DFT results

Q: What does r2SCAN+rVV10 give for chalcopyrite ZGP?
A: The cell volume per atom is 19.7 Å³/atom.
Experimentally, it has a volume of 20.05 Å³/atom (diffraction).

Q: What does r²SCAN give for Mn₂FeCo [F4̄3m]?
A: The cell volume per atom is 12.6 Å³/atom.

Q: What does B3LYP give for Si₂₈C₃N [I4̄3m]?
A: The cell volume per atom is 17.7 Å³/atom.

Task: estimate the HSE06+D3 result for orthorhombic ZnSiN2 [Pna21].
Answer: cell volume per atom 10.1 Å³/atom

Task: estimate the PBE0 result for AgHf₇O₁₆ [P1].
Answer: cell volume per atom 11.2 Å³/atom

Q: What does r²SCAN give for ZrSi₂₉N₄₀ [Pm]?
A: The cell volume per atom is 10.6 Å³/atom.

Task: estimate the r²SCAN result for Nb24Si48C [C222] (no spin).
Answer: cell volume per atom 14.4 Å³/atom

Task: estimate the r2SCAN+rVV10 result for BiSb3F20 [C2].
Answer: cell volume per atom 13.3 Å³/atom

Q: What does r²SCAN give for MgTi₂O₄ [Cmcm] (spin-paired calculation)?
A: The cell volume per atom is 9.8 Å³/atom.

Q: What does r²SCAN give for Sc₄AsSe₃ [I4/mmm]?
A: The cell volume per atom is 20.4 Å³/atom.

Q: What does r²SCAN give for MgPt [P2₁3]?
A: The cell volume per atom is 16.0 Å³/atom.

Q: What does HSE give for NbO₂ (niobium dioxide) [P2₁/c]?
A: The cell volume per atom is 11.6 Å³/atom.
Experiment gives NbO2 (I41/a) a volume of 11.72 Å³/atom (diffraction).

Task: estimate the r2SCAN+U result for RaSr₃Ca₄Co₄(PO₄)₈ [P1].
Answer: cell volume per atom 12.9 Å³/atom

Task: estimate the r²SCAN result for Ga2Al3O8 [C2/m].
Answer: cell volume per atom 9.7 Å³/atom

Q: What does r²SCAN give for In₃SbSe₂ [Immm]?
A: The cell volume per atom is 26.2 Å³/atom.

Task: estimate the r2SCAN+rVV10 result for NbSeS [P3̄m1].
Answer: cell volume per atom 21.0 Å³/atom

Q: What does r²SCAN give for FeB₂O₄ [C2/c]?
A: The cell volume per atom is 7.9 Å³/atom.

Task: estimate the r2SCAN+D4 result for USb₂O₆ [C2/m].
Answer: cell volume per atom 14.9 Å³/atom
Experimentally, it has a volume of 14.96 Å³/atom (diffraction).

Task: estimate the r²SCAN result for HgZnGeS₄ [I4̄].
Answer: cell volume per atom 22.5 Å³/atom

Q: What does r2SCAN+rVV10 give for Sn₂GeO₆ [P4₂/mnm]?
A: The cell volume per atom is 11.0 Å³/atom.

Task: estimate the r²SCAN result for Pr2Co2Al [Immm] (no spin).
Answer: cell volume per atom 20.1 Å³/atom
Measurements on Pr2Co2Al (Immm) find a volume of 20.26 Å³/atom (diffraction).

Task: estimate the B3LYP result for Lu7Bi8RhO32 [C2].
Answer: cell volume per atom 13.0 Å³/atom

Q: What does r²SCAN give for NaPd₃O₄ [Pm3̄n]?
A: The cell volume per atom is 11.4 Å³/atom.

Task: estimate the r²SCAN result for weberite-type Ho₃TaO₇.
Answer: cell volume per atom 13.1 Å³/atom

Task: estimate the r²SCAN result for MgSi [Cmcm].
Answer: cell volume per atom 18.6 Å³/atom

Task: estimate the HSE result for La₂HfO₅ [Pnma].
Answer: cell volume per atom 15.5 Å³/atom

Task: estimate the r2SCAN+rVV10 result for NaV6Se8 [R-3].
Answer: cell volume per atom 20.4 Å³/atom

Task: estimate the r²SCAN result for Hf3Rh4Si4 [Immm].
Answer: cell volume per atom 15.3 Å³/atom

Task: estimate the r²SCAN result for Ag₈RuV₇F₄₈ [R3̄].
Answer: cell volume per atom 14.0 Å³/atom

Q: What does r2SCANh give for PbTeSe₃ [Pnma]?
A: The cell volume per atom is 28.8 Å³/atom.

Q: What does r2SCAN+rVV10 give for Y₃CoO₆ [Cmc2₁]?
A: The cell volume per atom is 13.1 Å³/atom.

Q: What does r²SCAN give for Sc₆Pd₇Al₁₆ [Fm3̄m]?
A: The cell volume per atom is 16.5 Å³/atom.